Simulation summary

Compound  Symmetry  Case  Method  Remark  Result  experiment
ordered Sn₀.₅Si₀.₅O₂  F222  under biaxial strain of -1% in the (001) plane  DFT-PBE  -  longest O–neighbour distance in the first coordination sphere 1.970 angstrom; strain perpendicular to the (001) plane 1.391 %  -
MoReTe₄  P6̄m2  -  DFT (LDA)  -  N(E) within ~0.2 eV of EF 0.668 states/eV per atom; spin polarization near EF 6.06 %; max. atomic spin moment ms 0.145 μB  -
In5GaN6  Cm  -  DFT (LDA)  doubtful: the gap is so narrow that the bands may be crossed or inverted  calculated minimum direct band gap 0.022 eV  -
In₃Na₅O₄  Pmm2  -  TPSS  -  N(E) within ~0.4 eV of EF 0.132 states/eV per atom  -
PbFCl-type LaOI  P4/nmm  -  PBE+D3(BJ)  doubtful  mh* (harmonic average over directions) 0.769 m_0  -
C₃N₃Ta₅V  Imm2  -  AM05  doubtful: it includes the strain energy of another functional's geometry  ΔHf -0.69 eV/atom  -
Zn3SSeTe  P3m1  -  Stillinger-Weber (force field)  -  atomic volume 23.8 A^3/atom  -
CaHf₂O₆Pb  Amm2  at 10 GPa  DFT-r2SCAN  -  atomic volume 12.7 A^3/atom  -
Hf₂N₂Se  P3̄m1  at the lattice parameters of Hf₂N₂S  DFT-PBEsol  -  compression modulus 213 GPa  -
ordered HgSe₀.₂₅Te₀.₇₅  P4̄3m  uniaxial [111] strain of -3.6%  DFT-r2SCAN  doubtful: the gap is so narrow that the bands may be crossed or inverted  calculated minimum direct band gap 0.092 eV  -
F₇LiV₂  C2/c  -  PBE+U  -  magnetic moment per atom 0.40 Bohr magnetons per atom  -
Fe₃Mn₂Ni₇  Pmmm  -  DFT-PBE  -  ΔHf -0.03 eV/atom  -
SnSe2O6  Pa-3  -  DFT-r2SCAN  -  a-axis lattice constant 8.231 angstrom; calculated density 4.439 g/cc; average nearest-neighbor distance ⟨dNN⟩ 1.751 angstrom  a = 8.172 Å (single crystal, single-crystal X-ray diffraction), density = 4.534 g/cm³ (α, cubic, single crystal, calculated from X-ray cell)
CGeSi₂  P3m1  -  LAK  -  N(E) within ~0.2 eV of EF 0.089 states/eV per atom  -
SnGeSeTe  -  sheet, +3% uniaxial strain along a shortest lattice vector, other dimensions held  rev-vdW-DF2  -  calculated energy gap 0.82 eV  -
CdI₂  -  2D sheet  DFT (LDA)  -  minimum optical phonon frequency ω_min at the Γ point (imaginary modes negative) 56.09 cm^-1  -
NbPt3S4Se4  P2/m  -  rev-vdW-DF2  -  calculated energy gap 0.00 eV  -
hcp Pd  P63/mmc  started as hcp  DFT-PBE  -  N(E) within ~0.2 eV of EF 2.403 states/eV per atom; average Fermi velocity 2.365 10⁵ m/s; Voigt–Reuss–Hill shear modulus 34.84 GPa; Young's modulus (Voigt–Reuss–Hill average) 97.69 GPa; total energy with respect to the face-centered cubic phase 32.10 meV atom⁻¹  Pd (Fm-3m): shear modulus = 43 GPa (polycrystal), Young's modulus = 121 GPa (isotropic mean value)
Mg4CdS5  R3m  -  MACE-MPA-0 (machine-learned potential)  -  elastic constant C44 15.84 GPa; Poisson's ratio from the Hill-averaged bulk and shear moduli 0.351; longitudinal sound velocity vl (polycrystalline) 5.564 km/s; shear sound speed (polycrystalline) 2.662 km/s; elastic Debye temperature θD 309.8 K  -
WMoS4  P-6m2  at 0.5 GPa  PBE+D3(BJ)  without LO-TO splitting  highest-frequency Γ mode without LO–TO splitting 468 cm^-1  -
FHfN  P1̄  under biaxial strain of +2% in the (001) plane  HSE06@PBE  -  calculated energy gap 4.10 eV  -
ZnTlGaO4  R3m  +1% uniaxial strain along [11-20]  vdW-DF-cx  doubtful  mh* (harmonic average over directions) 1.944 m_0  -
Mn2AgZn  P4/mmm  -  revTPSS  not the ground state  N(E) within ~0.2 eV of EF 0.853 states/eV per atom; average Fermi velocity 3.610 10⁵ m/s; spin polarization near EF -63.04 %; max. atomic spin moment ms 3.517 μB  -
GeHgO₃  R32  under biaxial strain of -3% in the (0001) plane  DFT-PBEsol  -  a-axis lattice constant 5.339 angstrom; unit-cell edge length c 13.84 angstrom; calculated density 9.372 g/cc; average nearest-neighbor distance ⟨dNN⟩ 1.972 angstrom; shortest center-to-vertex distance in the Hg coordination polyhedron 2.166 angstrom; longest Hg–neighbour distance in the first coordination sphere 2.166 angstrom  -